How well do first-principles methods describe C2H2N6O4 (P21/c)?

### Volume
| source | value | notes |
|---|---|---|
| r²SCAN+D4 | 10.86 Å³/atom | calculated |
| DFT (LDA) | 9.866 Å³/atom | calculated |
| rVV10 | 10.82 Å³/atom | calculated |
| HSE06+D3(BJ) | 11.33 Å³/atom | calculated |
| BEEF-vdW | 12.13 Å³/atom | calculated |
| r²SCAN+rVV10 | 10.58 Å³/atom | calculated |
| r²SCAN+D3(BJ) | 10.84 Å³/atom | calculated |
| expt. | 11.47 Å³/atom | 293 K, diffraction |